DFT results

Measurements on GaP (F-43m) find a thermal conductivity of 100 W/(m K) (300 K). Boltzmann equation in the hybrid HSE06 gives 6H-GaP a share of the lattice thermal conductivity that is tunnelling between modes at 300 K by the Boltzmann equation in HSE06 of 0.22 %, a ratio of the best direction's lattice thermal conductivity to the worst's at 300 K by the Boltzmann equation in HSE06 of 1.35, a lattice thermal conductivity in its worst direction at 300 K by the Boltzmann equation in HSE06 of 73.62 W/(m K), a mean width of the phonons, as a share of their frequency, at 300 K by the Boltzmann equation in HSE06 of 0.53 % and a mean lattice thermal conductivity in HSE06 at 300 K of 90.8 W/(m K). As measured, Lu2Si2O7 (C2/m) has a thermal conductivity of 4.4 W/(m K) (295 K). Boltzmann equation in the hybrid HSE06 gives C-type Lu2Si2O7 a share of the lattice thermal conductivity that is tunnelling between modes at 300 K by the Boltzmann equation in HSE06 of 2.12 %, a ratio of the best direction's lattice thermal conductivity to the worst's at 300 K by the Boltzmann equation in HSE06 of 1.51, a lattice thermal conductivity in HSE06 at 300 K in the worst direction of 7.80 W/(m K), a mean width of the phonons, as a share of their frequency, at 300 K by the Boltzmann equation in HSE06 of 1.56 % and a mean lattice thermal conductivity at 300 K by the Boltzmann equation in HSE06 of 9.88 W/(m K). Boltzmann equation in the hybrid HSE06 gives the tin tungsten molybdenum oxide SnWMo2O8 in #2 a share of the lattice thermal conductivity that is tunnelling between modes at 300 K by the Boltzmann equation in HSE06 of 2.25 % and a mean width of the phonons, as a share of their frequency, at 300 K by the Boltzmann equation in HSE06 of 0.86 %. Boltzmann equation in the hybrid HSE06 predicts that ScHO in #166 has a share of the lattice thermal conductivity that is tunnelling between modes at 300 K by the Boltzmann equation in HSE06 of 6.36 %, a ratio of the best direction's lattice thermal conductivity to the worst's at 300 K by the Boltzmann equation in HSE06 of 1.25, a lattice thermal conductivity in its worst direction at 300 K by the Boltzmann equation in HSE06 of 6.79 W/(m K), a mean width of the phonons, as a share of their frequency, at 300 K by the Boltzmann equation in HSE06 of 4.11 % and a mean lattice thermal conductivity in HSE06 at 300 K of 7.9 W/(m K).